{"formula": "Cs3BP2(110) surface", "sg": "C2/c", "case": "slab thickness = 13.2 Å", "xc": "DFT (LDA)", "ionization energy [eV]": 2.2}
{"formula": "vacancy-ordered double perovskite potassium hexachlorotitanate(111) surface", "sg": "Fm-3m", "case": "slab thickness = 16.9 Å", "xc": "DFT-HSE06", "ionization energy [eV]": 7.7}
{"formula": "InGaPSb(010) surface", "sg": "Cm", "case": "slab thickness = 4.2 Å", "xc": "DFT-r2SCAN", "ionization energy [eV]": 5.3}
{"formula": "BiF3 (bismuth trifluoride)", "sg": "P-3c1", "case": "(0001) surface, slab thickness = 3.6 Å", "xc": "HISS", "ionization energy [eV]": 9.8}
{"formula": "SrCa4S5(100) surface", "sg": "C2/m", "case": "slab thickness = 17.5 Å", "xc": "DFT (LDA)", "ionization energy [eV]": 4.7}
{"formula": "KLaSSe(11-20) surface", "sg": "R3m", "case": "slab thickness = 8.6 Å", "xc": "GAM", "ionization energy [eV]": 4.4}
{"formula": "GaTaO4", "sg": "C2/m", "case": "(100) surface, 18.0 Å film", "xc": "DFT-r2SCAN", "ionization energy [eV]": 4.8}
{"formula": "ScInN2", "sg": "Pmc21", "case": "(010) surface, 18.3 Å film", "xc": "HISS", "ionization energy [eV]": 6.0}
{"formula": "KLuO2", "sg": "R-3m", "case": "(11-20) surface, 6.7 Å film", "xc": "DFT-HSE06", "ionization energy [eV]": 4.6}
{"formula": "Cs3Cl2Br(11-20) surface", "sg": "P-3m1", "case": "slab thickness = 9.9 Å", "xc": "PBEsol+D3(BJ)", "ionization energy [eV]": 5.3}
{"formula": "Mo2N3(010) surface", "sg": "Cm", "case": "slab thickness = 12.8 Å", "xc": "HISS", "ionization energy [eV]": 4.4}
{"formula": "Pb2OF2", "sg": "P42/nmc", "case": "(100) surface, 8.2 Å film", "xc": "DFT-r2SCAN", "ionization energy [eV]": 6.6}
{"formula": "Mg2Cd3S2Se3(010) surface", "sg": "Cm", "case": "slab thickness = 8.4 Å", "xc": "PBEsol+D3(BJ)", "ionization energy [eV]": 6.0}
{"formula": "Lu2PbCl2", "sg": "R-3m", "case": "free-standing 2D crystal, 2-layer", "xc": "HSE03", "ionization energy [eV]": 3.3}
{"formula": "BaLaNO", "sg": "Pca21", "case": "(100) surface, 11.1 Å film", "xc": "HISS", "ionization energy [eV]": 2.6}
{"formula": "In5AlAs6(10-10) surface", "sg": "P31m", "case": "slab thickness = 19.1 Å", "xc": "mTASK", "ionization energy [eV]": 5.1}
{"formula": "SbS2", "case": "bismuth at the sulfur position (next to 1 Sb) in a sheet, 1 of 20 replaced", "xc": "r²SCAN+D4", "remark": "doubtful", "ionization energy [eV]": 4.7}
{"formula": "AlSb (aluminum antimonide)", "sg": "P42/mnm", "case": "(110) surface, slab thickness = 13.3 Å", "xc": "DFT (LDA)", "ionization energy [eV]": 5.1, "experiment": "AlSb (F-43m): ionisation energy = 5.22 eV ((110) face)"}
{"formula": "MgVI4", "case": "sheet", "xc": "DFT-PBEsol", "ionization energy [eV]": 4.5}
{"formula": "NiBi2F8", "sg": "C2/m", "case": "free-standing 2D crystal, 2-layer", "xc": "r²SCAN+rVV10", "remark": "not the ground state", "ionization energy [eV]": 7.8}
{"formula": "Rb3AuI2(100) surface", "sg": "I4/mmm", "case": "slab thickness = 10.2 Å", "xc": "DFT-PBEsol", "ionization energy [eV]": 5.0}
{"formula": "BaMgF4 (barium magnesium fluoride)", "case": "(010)-cut slab, around 7 angstroms thick, outermost fluorine swapped out for chlorine", "xc": "DFT (LDA)", "ionization energy [eV]": 6.3}
{"formula": "CdSnAsSb(010) surface", "sg": "Cc", "case": "slab thickness = 17.9 Å", "xc": "DFT-HSE06", "ionization energy [eV]": 5.0}
{"formula": "ZrSn4S10", "sg": "C2/m", "case": "free-standing 2D crystal, number of layers: 1", "xc": "r²SCAN+D3(BJ)", "ionization energy [eV]": 7.0}